{"formula": "MgTl2SiSe4", "sg": "I-42m", "xc": "DFT (r2SCAN)", "calculated smallest direct gap [eV]": 1.051}
{"formula": "Au2Ga2Sb", "sg": "P6_3/mmc, No. 194", "xc": "vdW-DF3-opt2", "density of states within about 0.4 eV of the Fermi level [states/eV per atom]": 0.364}
{"formula": "Br4Cl4MgNa4Zn", "sg": "Immm, No. 71", "xc": "DFT (r2SCAN)", "volume [Å³ per atom]": 25}
{"formula": "1T-SSeTi", "xc": "DFT (LDA)", "remark": "doubtful: it includes the strain energy of another functional's geometry", "formation energy [eV per atom]": -1.3}
{"formula": "Ge2STe", "sg": "R3m", "xc": "hybrid DFT (HSE06)", "calculated band gap [eV]": 0.6}
{"formula": "ordered Rb2Al1.5In1.5", "sg": "Imm2, No. 44", "xc": "DFT (r2SCAN)", "remark": "doubtful: the cell and its end members may not have kept one structure", "energy of mixing from Rb2In3 and Rb2Al3 in the I4/mmm structure [meV/atom]": 46.86}
{"formula": "NbSiTa", "sg": "Fmmm, No. 69", "case": "point defect Mo(Ta), sublattice concentration 1/12", "xc": "PET-MAD-S 1.6 (machine-learned potential)", "substitution energy [eV]": 0.4}
{"formula": "As2GeTe4", "sg": "R-3m, No. 166", "case": "point defect B(Ge), sublattice concentration 1/4", "xc": "hybrid DFT (HSE06)", "calculated widest gap near the Fermi level [eV]": 0.415, "calculated gap between filled and empty levels [eV]": 0.000}
{"formula": "WPtCu", "sg": "P4/nmm", "xc": "PET-OMat-S (machine-learned potential)", "elastic constant C44 [GPa]": 80.62, "Poisson's ratio (Hill average)": 0.325, "longitudinal speed of sound in a polycrystal [km/s]": 4.419, "transverse speed of sound in a polycrystal [km/s]": 2.250, "elastic Debye temperature [K]": 307.9}
{"formula": "BaPd2Sb2Zr", "sg": "P-3m1, No. 164", "case": "(11-20)-oriented surface, d_slab = 6.8 Å", "xc": "DFT (PBEsol)", "density of states within about 0.2 eV of the Fermi level [states/eV per atom]": 0.664}
{"formula": "In3GaSb4", "sg": "I-42m", "case": "neutral In vacancy (site 2 of 2), 40-atom cell", "xc": "r²SCAN+D3(BJ)-ATM", "calculated widest gap near the Fermi level [eV]": 0.206, "calculated gap between filled and empty levels [eV]": 0.000}
{"formula": "Nb2O6Sr", "sg": "C2/m, No. 12", "measured": "Nb2O6Sr (P21/c): band gap 4.18 eV (powder, UV-vis diffuse reflectance absorption edge)", "xc": "GW (G0W0@r²SCAN)", "calculated widest gap near the Fermi level [eV]": 5.687, "calculated gap between filled and empty levels [eV]": 5.687}
{"formula": "PPdS", "sg": "P2_13, No. 198", "measured": "PPdS (PPdS type, Pbcn): density 5.23 g/cm³ (298 K, X-ray density)", "xc": "DFT (PBEsol)", "lattice constant a [Å]": 5.788, "density [g/cm³]": 5.806, "mean distance to the nearest neighbour [Å]": 2.212, "shortest distance between two atoms [Å]": 2.123}
{"formula": "AgIn2PSe2", "sg": "I-4m2, No. 119", "xc": "DFT (PBEsol)", "shear modulus (Hill average) [GPa]": 18.32, "Young's modulus (Hill average) [GPa]": 49.70, "elastic constant C11 [GPa]": 88.91, "elastic constant C12 [GPa]": 34.09, "elastic constant C13 [GPa]": 49.79, "elastic constant C33 [GPa]": 74.61}
{"formula": "Cr2Hf2N5Zr", "sg": "R-3m, No. 166", "case": "point defect N(i)⁰, 40-site supercell, all Δμ = 0 relative to the elemental phases", "xc": "MACE-MPA-0 (machine-learned potential)", "formation energy [eV]": 1.4}
{"formula": "BiBr6CsLi2", "sg": "R-3, No. 148", "case": "point defect Ge(Bi), sublattice concentration 1/4", "xc": "r²SCAN+rVV10", "substitution energy [eV]": 1.6}
{"formula": "Hf3La2Y2", "sg": "Amm2, No. 38", "xc": "r²SCAN+SOC", "density of states within about 0.4 eV of the Fermi level [states/eV per atom]": 1.335}
{"formula": "ordered Al1.5In0.5O3", "sg": "Cm, No. 8", "xc": "DFT (PBEsol)", "mean electron effective mass [electron masses]": 0.34}
{"formula": "LaRhAl2", "case": "(001) film, about 11 Å thick (on the ordered crystal's own axes), with In for the outermost Al", "xc": "hybrid DFT (HSE06)", "density of states within about 0.2 eV of the Fermi level [states/eV per atom]": 0.574}
{"formula": "Cd2OSe", "sg": "Cmc21", "case": "(110) surface, 10.8 Å film", "xc": "DFT (r2SCAN)", "remark": "doubtful: the cells may differ in a second way, such as a distortion that only some of them made, so their differences needn't come from the stated change", "electron affinity [eV]": 4.8}
{"formula": "AsRu6Ti5", "case": "(001) film, around 13 Å in thickness, indices relative to the ordered structure's axes", "xc": "HSE12s", "density of states within about 0.2 eV of the Fermi level [states/eV per atom]": 0.458}
{"formula": "In2PPt8", "sg": "P4/mmm, No. 123", "case": "point defect P(Pt)⁰ (site 3 of 3), 33-site supercell, all Δμ = 0 relative to the elemental phases", "xc": "DFT (PBEsol)", "formation energy [eV]": 1.3}
{"formula": "BSeTa", "sg": "R-3m, No. 166", "xc": "r²SCAN+D3(BJ)", "formation energy [eV per atom]": -0.9}
{"formula": "Ir7Rh2", "sg": "P-31m, No. 162", "case": "(10-10)-oriented surface, d_slab = 8.1 Å", "xc": "DFT (r2SCAN)", "surface energy [J/m²]": 3.0}